Calculated properties

formula; space group; case; method; remark; result; experimental value
CuO4Pt; I4_1md; -; rev-vdW-DF2; -; "density of electronic states g(E) within roughly 0.4 eV on either side of the Fermi level 0.742 states/eV per atom; degree of spin polarisation around E_F -1.85 %; maximum atom-resolved spin moment 0.168 μ_B"; -
Ba2NaP2Rb; P-4m2; -; DFT (r2SCAN); -; volume per atom 36.0 A^3/atom; -
BiNbO4; Cmc2_1; under biaxial strain of +1.5% in the (001) plane, other dimensions fixed; r2SCAN+rVV10; -; calculated minimum direct energy gap 3.170 eV; BiNbO4 (P-1): optical gap 3.36 eV (at an unstated temperature, by diffuse reflectance, on a polycrystal)
Mn3Si; Pm-3m; lattice parameters set to Mn3Ge values; DFT (r2SCAN); -; bulk modulus 99 GPa; -
BaMnWO6; P312; -; hybrid DFT (HSE06); -; calculated electronic band gap 3.63 eV; -
Al5CuMn2; Amm2; -; DFT (LDA); doubtful: it includes the strain energy of another functional's geometry; formation energy from the elements -0.16 eV atom⁻¹; -
LiPd2; Fd-3m; -; hybrid DFT (HSE06); -; formation energy from the elements -0.29 eV atom⁻¹; -
Fe3Ir; P4/mmm; ε_biax = +2.4% in the (001) plane; DFT-PBEsol; -; calculated electronic band gap 0.00 eV; -
ReFe2Si3; Cmmm; on the lattice of MnFe2Si3; HSE12s; -; "density of electronic states g(E) within roughly 0.2 eV on either side of the Fermi level 0.261 states/eV per atom; degree of spin polarisation around E_F -2.01 %; maximum atom-resolved spin moment 2.698 μ_B"; -
Sr2SBr2; R-3m; -; hybrid DFT (HSE06); -; calculated electronic band gap 4.64 eV; -
LiMnS4Zr; Imma; -; DFT-PBEsol; -; formation energy from the elements -1.17 eV atom⁻¹; -
Br2Cl4Rb2Te; I4/mmm; -; PET-OMat-S+D3(BJ) (machine-learned potential); -; volume per atom 31.6 A^3/atom; -